Calculated properties

formula  space group  case  method  remark  result  measured
VSi3C4  P3m1  (11-20) surface, 7.8 Å film  DFT (PBE)  -  ionization energy 4.51 eV  -
Ba2SrTi3O9  P3m1  -  DFT (PBE)  -  hole eff. mass (directional harmonic avg.) 1.414 m_0; enthalpy of mixing ΔH_mix from the R3m end members BaTiO3 and SrTiO3 5.927 meV atom⁻¹  -
Co8AsP3  Pm  -  DFT (PBEsol)  -  magnetic moment per atom 0.06 Bohr magnetons per atom  -
NiCu2Al  F-43m  (110) facet, d_slab = 6.0 Å  DFT (r2SCAN)  -  WF 4.90 eV  -
Ti2Cl3Br3  R3  two-dimensional structure, 2-layer  PBE+D3(BJ)  -  average nearest-neighbor distance 2.476 Å; vertical distance between the top and bottom atoms 8.964 Å; average layer-to-layer distance 6.049 Å  -
BaSi  Cmcm  (100) facet, d_slab = 4.9 Å  BLYP  -  electronic density of states near the Fermi level (within about 0.2 eV) 0.788 states/eV per atom  -
Al2Ge2O7  C2/c  (001) facet, d_slab = 4.6 Å  SevenNet-0 (machine-learned potential)  -  specific surface energy 1.30 J/m2  -
Co2NiSi6  P-3m1  (11-20) facet, d_slab = 7.6 Å  DFT (PBE)  -  average nearest-neighbor distance 2.314 Å; extent of the slab's atomic coordinates along the surface normal 5.867 Å; shortest interatomic distance 2.276 Å  -
In2Al2SeS5  C2  -  DFT (PBEsol)  -  mean S–neighbor distance (4 nearest neighbors) 2.537 Å; mean Se–neighbor distance (4 nearest neighbors) 2.595 Å  -
Al4Sb3P  P-43m  neutral V_Al center, 32-atom supercell, referenced to the pure elements  DFT (PBE)  doubtful: it includes the strain energy of another functional's geometry  formation energy 2.13 eV  -
ThOSe  P4/nmm  (100) facet, d_slab = 8.0 Å  hybrid DFT (HSE06)  -  calculated lowest direct bandgap 2.661 eV  bulk ThOSe (P4/nmm): band gap 1.65 eV (single crystal, single-crystal optical absorption)
Ge3Si3N8  R-3m  neutral Ge-on-Si antisite (6-fold site), 28-atom cell, from the pure elements  PET-OMAD-S+D3(BJ) (machine-learned potential)  -  formation energy 2.56 eV  -
α-PbO2-type GeO2  Pbcn  (010) facet, d_slab = 8.1 Å  DFT (PBE)  -  specific surface energy 1.20 J/m2  -
TaNbS4  Cm  sheet, 1 layer  PW91  -  electronic density of states near the Fermi level (within about 0.2 eV) 0.759 states/eV per atom  -
alpha-Ti  P63/mmc  (0001) surface, 9.2 Å film  PET-OMat-S (machine-learned potential)  -  specific surface energy 1.71 J/m2  Ti (P63/mmc): mean surface energy 1.7 J/m²
KMnS2  C2/c  (001) surface, 9.7 Å film  RPBE+U  doubtful  WF 4.67 eV  -
Ru  -  (10-10) film, about 9 Å thick, with Co for the outermost Ru  DFT (PBE)  -  average nearest-neighbor distance 2.580 Å; vertical distance between the top and bottom atoms 7.370 Å; nearest-neighbour separation between a substitutional atom and the host film 2.532 Å  -
HfSiC2  P3m1  N_C center (next to 4 Si), x_N = 25%  DFT (PBEsol)  -  lattice parameter a 3.286 Å; c 10.95 Å; average nearest-neighbor distance at the 4-coordinate dopant site 1.973 Å; relative change in volume per atom -1.222 %  -
Ga2AlBi3  P3m1  neutral Al vacancy, 24-atom cell  DFT (PBE)  doubtful  electronic density of states near the Fermi level (within about 0.4 eV) 0.363 states/eV per atom  -
EuAg4Sb2  R-3m  Au substituting for Ag (6-fold site), 25% Au  DFT (PBE)  -  lattice parameter a 4.747 Å; c 24.84 Å; average nearest-neighbor distance at the 6-coordinate dopant site 2.919 Å; relative change in volume per atom 0.524 %  -
BiSb3SeS3Te2  -  sheet  DFT (PBEsol)  doubtful  E_vac − E_CBM 4.80 eV  -
LiBeAs  P4/nmm  (100) facet, d_slab = 7.5 Å  DFT (PBE)  -  ionization energy 4.05 eV  -
In2Si2O7  C2/m  -  DFT (PBE)  -  mass per unit volume 4.835 g/cm³; average nearest-neighbor distance 1.733 Å; lattice parameter a 6.720 Å; cell parameter along the b axis 8.753 Å; c 4.765 Å; conventional unit cell angle β 102.9 deg  density 5112 kg/m³, or 5.112 g/cm³, a = 6.626, b = 8.604, c = 4.707 Å (single crystal, 300 K, single-crystal X-ray diffraction, on the paper's own axes)
ScGaAl6N8  F-43m  -  MACE-MPA-0 (machine-learned potential)  -  E_f -1.31 eV/atom  -